{"compound": "Al2Ag3Ni2Nb", "space_group": "P3m1, #156", "method": "vdW-DF-cx", "mean density of states in a window of roughly ±0.2 eV centred on E_F [states/eV per atom]": 0.517}
{"compound": "wurtzite MgSe", "system": "uniaxial strain ∥ [11-20]: -0.75%", "method": "GLLB-SC", "theoretical electronic band gap [eV]": 5.0, "lab value": "unstrained MgSe (zinc blende, F-43m): band gap = 4.05 eV (300 K)"}
{"compound": "C3H7PO2", "space_group": "P-1, #2", "method": "rVV10", "hole effective mass (harmonic mean over directions) [m0]": 2.391}
{"compound": "MgGa2Te4", "space_group": "C2", "method": "DFT (PBEsol)", "optical absorption threshold at 10 per micron [eV]": 1.944, "R(589 nm) [%]": 41.53, "refractive index at 589 nm": 4.374, "k (589 nm)": 1.021, "refractive index at 193 nm": 1.257, "k (193 nm)": 2.338}
{"compound": "FeB", "space_group": "Pnma, #62", "system": "up-up-down-down magnetic structure", "method": "DFT (PBEsol)", "total magnetic moment per atom [μB per atom]": 0.0, "lab value": "FeB (beta-FeB type, Pnma): saturation moment per atom = 0.55 μB (4 K, magnetometry)"}
{"compound": "MoRe2Te6", "space_group": "C2/m, #12", "system": "2 GPa", "method": "r2SCAN+rVV10", "lattice parameter a [Å]": 17.10, "b lattice parameter [Å]": 3.418, "c [Å]": 7.988, "calculated density [g/cc]": 9.500, "mean nearest-neighbour (NN) spacing [Å]": 2.652, "shortest Mo nearest-neighbour distance [Å]": 2.739}
{"compound": "Gd2O3", "space_group": "P63/mmc, #194", "method": "LC-ωPBE", "bulk modulus [GPa]": 139, "lab value": "Gd2O3 (Ia-3): bulk modulus = 125 GPa (powder, equation of state)"}
{"compound": "SnIn4Sb2Se", "space_group": "I-42m, #121", "method": "DFT (r2SCAN)", "atomic volume [A^3/atom]": 34}
{"compound": "CuIr2Zr2", "space_group": "C2/c, #15", "method": "DFT (PBEsol)", "mean density of states in a window of roughly ±0.2 eV centred on E_F [states/eV per atom]": 0.790}
{"compound": "AgCuPt6Fe2", "space_group": "Cm, #8", "method": "EAM (force field)", "atomic volume [A^3/atom]": 14}
{"compound": "Pt4NbS6Se4", "space_group": "P3m1, #156", "system": "uniaxially strained by +2.4% along [11-20], zero transverse strain", "method": "r2SCAN+rVV10", "mean nearest-neighbour (NN) spacing [Å]": 2.453, "shortest S nearest-neighbour distance [Å]": 2.397, "longest S bond length in the first coordination shell [Å]": 2.522}
{"compound": "3R-InCuO2", "method": "hybrid DFT (HSE06)", "theoretical electronic band gap [eV]": 1.7}
{"compound": "YScCu2O4", "space_group": "P-3m1", "method": "LDA+U", "effective mass of electrons [m0]": 1.16}
{"compound": "ZnPdZr2", "space_group": "Fm-3m, #225", "method": "DFT (PBEsol)", "E_form [eV/atom]": -0.4}
{"compound": "AuPb", "space_group": "P63/mmc", "method": "WC", "atomic volume [A^3/atom]": 25}
{"compound": "K2Li2HfS4", "space_group": "C2/m", "method": "hybrid DFT (HSE06)", "theoretical minimum direct band gap [eV]": 2.464, "G_VRH [GPa]": 24.42, "isotropic Young's modulus in the Voigt–Reuss–Hill (VRH) scheme [GPa]": 60.71, "Poisson's ratio (Hill)": 0.243, "longitudinal wave velocity of the polycrystalline aggregate [km s⁻¹]": 4.579, "transverse sound velocity v_t of the polycrystalline aggregate [km s⁻¹]": 2.667}